Simulation summary

With r²SCAN+rVV10, we obtain for stannite Cu2CdGeSe4 a calculated band gap of 0.17 eV. In experiments on Cu2CdGeSe4 (I-42m), the band gap is 1.14 eV (powder, external quantum efficiency edge).
With r2SCAN, we obtain for a (01-12)-oriented surface of Fe3SnGe (R-3m) a work function of 4.56 eV.
Calculations on a (10-13)-oriented surface of LaAuSb (P63/mmc) with r2SCAN yield a surface energy of 0.82 J/m2.
Calculations on Sr4La2Bi2Zn3NiTa4O24 (P-1) with r2SCAN yield a density of 7.81 g/cm³, an energy above competing phases of 38 meV/atom and a cohesive energy of 5.96 eV/atom.
With r2SCAN, we obtain for Ni3Pt13Cu2 (P-31m) a bulk modulus of 239 GPa.
Calculations on TiNb3Al8 (P4mm) with r2SCAN yield a density of 4.70 g/cm³, an energy above competing phases of 24 meV/atom, a cohesive energy of 4.83 eV/atom and a states at Fermi level of 0.20 per eV per atom.
With r2SCAN, we obtain for a (101)-oriented surface of MnP-type RhAs a surface energy of 0.91 J/m2.
Calculations on a (104)-oriented surface of ZrCo2Si2 (I4/mmm) (ISPIN = 1) with r2SCAN yield a surface energy of 2.27 J/m2.
With r2SCAN, we obtain for ScCoSi (P-62m) (remark: the magnetic order is undecided) a net moment of 0.12 μB/atom.
With r2SCAN, we obtain for the neutral V_Cu defect in Ni3CuAl4 (Im-3m) (μ_Cu at the Cu-rich limit) a defect formation energy of 0.34 eV.
Calculations on LaRhPdP (Cmcm) with PBEsol yield a density of 8.60 g/cm³, an energy above competing phases of 15 meV/atom and a states at Fermi level of 0.67 per eV per atom.
With r2SCAN, we obtain for Fe4Ga (I4/m) a volume of 12.2 Å³/atom.
With r2SCAN, we obtain for a (010)-oriented surface of PbLa2ZrO7 (Imma) a surface energy of 1.10 J/m2.
With PBEsol, we obtain for TaIr4Ga3 (I4/mmm) a density of 16.77 g/cm³, an energy above competing phases of 75 meV/atom and a states at Fermi level of 0.12 per eV per atom.
With r²SCAN+rVV10, we obtain for K6Ga13Ge13As8 (F-43m) an energy of formation of -0.29 eV/atom.
Calculations on a (201)-oriented surface of Zr3Pd4P3 (Pnma) (alternative termination) with r2SCAN yield a surface energy of 1.79 J/m2.